When Cd6S5Te (space group R3, No. 146) is calculated with r2SCANh, the computed smallest direct gap is 1.936 eV.

When B5SbAs4 (space group R3m, No. 160) is calculated with hybrid DFT (HSE06), the computed smallest direct gap is 2.475 eV and the hole mass (harmonic mean over directions) is 0.272 m_e.

When SrAgTeF (space group P4/nmm) is calculated with r2SCANh, the computed smallest direct gap is 2.537 eV.

When InAl3P4 (space group P-4m2, No. 115) is calculated with GW (G0W0 from PBE), the computed smallest direct gap is 2.233 eV.

When hexagonal delafossite ScCuO2 (+4.5% shear deformation between [11-20] and [1-100]) is calculated with hybrid DFT (HSE06), the computed smallest direct gap is 3.786 eV, the energy relative to the unstrained cell is 6.328 meV/atom and the shear stress is 3.485 GPa. In the lab, unstrained ScCuO2 (3-layer polytype, R-3m) shows an optical gap of 3.88 eV (powder, UV-vis absorption spectra).

We ran PBE0 on c-BN ((111) biaxial strain, ε = +1%) and found that its computed smallest direct gap is 11.06 eV. Experiment gives BN (hexagonal (layered), P63/mmc) a smallest direct gap of 6.42 eV (film, 300 K, photocurrent excitation spectroscopy).

We ran r2SCANh on SbNO (space group I212121, No. 24) and found that its computed smallest direct gap is 2.796 eV.

We ran hybrid DFT (HSE06) on In2SnS4 (space group Cmcm, No. 63) and found that its computed smallest direct gap is 1.406 eV.

We ran DFT (r2SCAN) on Na2SnS2Te (space group Imm2) and found that its computed smallest direct gap is 1.958 eV.

When Ag2SiSe3 (space group Cc, No. 9) (P = 6 GPa) is calculated with TASK, the computed smallest direct gap is 2.428 eV.

We ran hybrid DFT (HSE06) on Pd3P2O8 (space group P-1, No. 2) and found that its computed smallest direct gap is 2.731 eV, its shear modulus (Hill average) is 32.28 GPa, its Young's modulus (Hill average) is 81.67 GPa, its Poisson's ratio (Hill average) is 0.265, its longitudinal speed of sound in a polycrystal is 4.684 km/s and its transverse speed of sound in a polycrystal is 2.649 km/s.

When double perovskite Sr2AlNbO6 is calculated with HLE17, the computed smallest direct gap is 3.284 eV.